Calculated properties

crystal, space group, case, theory, remark, volume [A^3/atom], experiment
MgZn, P63/mmc, -1% biaxial strain in the (0001) plane, CHGNet 0.3.0 (machine-learned potential), -, 18.1, -
wurtzite InP, P63mc, +1.6% uniaxial strain along [1-100], r2SCAN, -, 25.8, unstrained InP (F-43m): volume 25.03 Å³/atom (diffraction)
Nb2O5, Pbam, -, SevenNet-l3i5 (machine-learned potential), -, 18.6, Nb2O5 (C2/c): volume 11.91 Å³/atom (diffraction)
Br1 Cl1 Cs2, "P4/mmm, no. 123", +1.2% biaxial strain in the (001) plane, PBEsol, -, 36.6, -
Ti3AlC2, P63/mmc, -, PBE, -, 12.8, -
Ni1 Rh1 Ru2, "P3m1, no. 156", -, PBE, -, 13.3, -
Mg2SiO4, Fd-3m, -, PBEsol, -, 9.4, volume 9.36 Å³/atom (diffraction)
Ti1 W2, "Fmmm, no. 69", -, rev-vdW-DF2, -, 15.9, -
Cd2 S1 Se2 Te1 Zn2, "P31m, no. 157", -, Stillinger-Weber (force field), -, 25.8, -
ferroelectric LN, "R3c, no. 161", -, PBEsol, -, 10.5, volume 10.62 Å³/atom (diffraction)
elemental silver (Ag), "Fm3̄m, no. 225", -, r2SCAN, -, 17.3, volume 17.06 Å³/atom (diffraction)
Ti2CSi, R-3m, -, MACE-MPA-0 (machine-learned potential), -, 13.1, -
B2 NiGa, Pm-3m, -2% biaxial strain in the (110) plane, LDA, -, 11.3, unstrained NiGa (Pm-3m): volume 12.09 Å³/atom (diffraction)
Ba1 O8 P2 Sn1, "P3̄m1, no. 164", -, PBEsol, -, 14.8, "Ba1 O8 P2 Sn1 (C2/m): volume 14.13 Å³/atom (293 K, diffraction)"
hcp cobalt, "P6₃/mmc, no. 194", -, PBEsol, -, 10.3, volume 11.07 Å³/atom (diffraction)
Cu3 Ga1 In2 Se6, "P4̄m2, no. 115", +1% biaxial strain in the (001) plane, SevenNet-0 (machine-learned potential), -, 24.6, -
Mo1 Se6 W1, "P4mm, no. 99", -, PET-MAD-S 1.6 (machine-learned potential), doubtful: it relaxed to a cell whose proportions differ from the given one's by over 8%, 32.2, -
Pb3 Pd8 Si1, "P6̄m2, no. 187", at 4 GPa, r2SCAN, -, 16.8, -
C1 Cd3 Sc1, "Pm3̄m, no. 221", -, SCAN, -, 19.6, -
Mg2 O3 Zn1, "P3̄m1, no. 164", +1% biaxial strain in the (11-20) plane, PET-MAD-S 1.6 (machine-learned potential), -, 9.6, -
thallium gallium telluride (TlGaTe₂), "I4/mcm, no. 140", -, r2SCAN, -, 31.8, volume 30.48 Å³/atom (diffraction)
WO2, P63/mmc, -, LDA, -, 11.2, WO2 (P21/c): volume 11.09 Å³/atom (diffraction)
Cl6 Li2 Na1 Rb1, "Pmm2, no. 25", -, PBEsol, -, 23.2, -
Ga1 Mn1 Os1 Pt1, "R3m, no. 160", +1.5% uniaxial strain along [0001], PET-OMat-S (machine-learned potential), -, 14.5, -
Rb1 S2 Y1, "R3̄m, no. 166", +2% biaxial strain in the (11-20) plane, PBEsol, -, 27.2, "unstrained Rb1 S2 Y1 (R-3m): volume 26.95 Å³/atom (302 K, diffraction)"
titanium monosilicide (TiSi), "Cmmm, no. 65", -1.5% biaxial strain in the (001) plane, PET-OMAD-S (machine-learned potential), -, 13.8, -
C1 Hf1 Sn1 Ta1, "Pmm2, no. 25", -, PBE, -, 20.1, -
Co3 Rh3 W2, "Amm2, no. 38", -, PBEsol, -, 12.7, -
FeCoPdNi, Pmmm, -3% uniaxial strain along [100], MACE-MPA-0 (machine-learned potential), -, 12.5, -
ZrTi9Ge6, Amm2, at 6 GPa, MACE-MPA-0 (machine-learned potential), -, 15.9, -
Mo3N2, R3m, -, PBE, -, 11.3, -
Ga1 O3 Sc1, "R3c, no. 161", -, PBEsol, -, 10.6, -